Computed values

| compound | symmetry | case | method | computed E_gap [eV] | experimental value |
|---|---|---|---|---|---|
| SrNi2As2 | P4/nmm | lattice fixed to that of SrPt2As2 | DFT (PBEsol) | 0.00 | unstrained SrNi2As2 (I4/mmm): band gap = 0 eV (a metal, no gap) |
| Li3PAs2Cl2 | Fmm2 | under an applied pressure of 3 GPa | revPBE | 0.00 | - |
| Cd2SnSe3 | P-3m1 | lattice fixed to that of Pb2SnSe3 | DFT-LDA | 0.00 | - |
| umangite (Cu3Se2) | - | - | AM05 | 0.00 | - |
| Cs2Pb2Br3Cl3 | R-3m | biaxial ε∥ = +2%, (0001) plane | HSE06@PBE | 2.19 | unstrained CsPbBr1.5Cl1.5 (alloy, Pnma): band gap = 2.6 eV (diffuse reflectance) |
| Cd5ZnS5Se | P3m1 | under an applied pressure of 0.5 GPa | DFT (r2SCAN) | 1.24 | - |
| wurtzite CdTe | P63mc | - | hybrid DFT (HSE06) | 1.58 | CdTe (P63mc): band gap = 1.47 eV (film, UV-Vis absorption) |
| CuAu-ordered CuInS2 | P-4m2 | +1% uniaxial strain along [100] | DFT (r2SCAN) | 0.30 | unstrained CuInS2 (phase not stated): band gap = 1.45 eV (photocathode material) |
| tungsten triselenide | Pm-3m | - | revTPSS | 0.00 | - |
| Mo3Al5 | P4/mmm | - | revTPSS | 0.00 | - |
| L12 HfRh3 | - | biaxial ε∥ = -1.2%, (001) plane | DFT (PBEsol) | 0.00 | unstrained HfRh3 (Cu3Au type, Pm-3m): band gap = 0 eV (a metal, no gap) |
| Al2BAs3 | P3m1 | - | HSE06@PBE | 1.11 | - |